1. AlGe [P-1]: r²SCAN E_form 0.05 eV/atom
2. MoTaB2 [Amm2]: r²SCAN E_form -0.71 eV/atom
3. Sn7Ga8CoF40 [C2]: r²SCAN E_form -2.66 eV/atom
4. Ga4TeSe3 [P63mc]: r²SCAN E_form -0.61 eV/atom
5. SnNa3 [I4/mmm]: r²SCAN E_form -0.19 eV/atom
6. W7SbP16O56 [P-1]: r²SCAN+U E_form -2.30 eV/atom
7. beta-V2Zn2O7: r²SCAN+U E_form -2.13 eV/atom
8. Au2Sc [I4/mmm]: r²SCAN+rVV10 E_form -0.87 eV/atom [experimental value: formation enthalpy = -250.2 kJ/mol, or -0.8644 eV/atom (high-temperature direct synthesis calorimetry)]
9. Ir3Ru [I4/mmm]: r²SCAN E_form -0.04 eV/atom
10. BiPt3SbSe2 [C2/m]: r²SCAN E_form -0.36 eV/atom
11. NiGeO2 [P21/c]: r²SCAN+U E_form -1.16 eV/atom
12. Ni2ThHo [Amm2]: r²SCAN E_form -0.43 eV/atom
13. double perovskite Ba2NiMoO6 [Fm-3m]: r²SCAN E_form -2.52 eV/atom
14. InHgPSe [R3m]: r²SCAN E_form -0.33 eV/atom
15. BiCd2SbO6 [R3]: r²SCAN E_form -1.40 eV/atom
16. Co3RbO6 [C2/m]: r²SCAN E_form -1.38 eV/atom